First-principles data

PBEsol gives Ga$_4$Al$_4$Sb$_7$As (space group R3m, rhombohedral) an energy of formation of -0.13 eV per atom. SCAN gives Ga3PSb2 (space group Imm2) (remark: doubtful: it includes the strain energy of another functional's geometry) an energy of formation of -0.22 eV per atom. PBE gives Cd$_3$Zn$_3$Se$_3$TeS$_2$ (space group Cm, monoclinic) (remark: doubtful: it includes the strain energy of another functional's geometry) an energy of formation of -0.59 eV per atom. PBEsol gives a 2D slab of W$_2$Mo$_2$Se$_3$STe$_4$ (remark: doubtful: it includes the strain energy of another functional's geometry) an energy of formation of -0.41 eV per atom. BLYP predicts that TiNiGeSi (space group Pmn21) (remark: doubtful: it includes the strain energy of another functional's geometry) has an energy of formation of -0.16 eV per atom. PBE predicts that FeCo4 (space group Immm) has an energy of formation of 0.02 eV per atom. SevenNet-l3i5 (machine-learned potential) predicts that Ca3La3Cd2 (space group R-3m) has an energy of formation of -0.12 eV per atom. MS2 gives SnGeCSi2 (space group Cm) (remark: doubtful: it includes the strain energy of another functional's geometry) an energy of formation of 0.40 eV per atom. PBE+D3(BJ) gives MoReS$_3$Se (space group Pm, monoclinic) an energy of formation of -0.63 eV per atom. WC predicts that gamma-Si3N4 (space group Fd-3m) (remark: doubtful: it includes the strain energy of another functional's geometry) has an energy of formation of -1.17 eV per atom. As measured, it has a formation enthalpy of -776 kJ/mol (powder, oxide melt drop solution calorimetry). r2SCAN gives TiGe$_2$O$_6$ (space group C2, monoclinic) (remark: doubtful: it includes the strain energy of another functional's geometry) an energy of formation of -2.26 eV per atom. r2SCAN gives Cd2SnO4 (space group Fd-3m) (remark: doubtful: it includes the strain energy of another functional's geometry) an energy of formation of -1.46 eV per atom. PBEsol gives Al$_6$As$_2$PSb$_3$ (space group P31m, trigonal) an energy of formation of -0.24 eV per atom. PBE+D3(BJ) gives a sheet of Ga2SeS (space group P3m1) (1 layer) an energy of formation of -0.57 eV per atom. r2SCAN predicts that InGaAl2O6 (space group Cm, No. 8) (remark: doubtful: it includes the strain energy of another functional's geometry) has an energy of formation of -2.62 eV per atom. r2SCAN gives In$_5$NAs$_4$ (space group R3m, rhombohedral) (remark: doubtful: it includes the strain energy of another functional's geometry) an energy of formation of -0.17 eV per atom.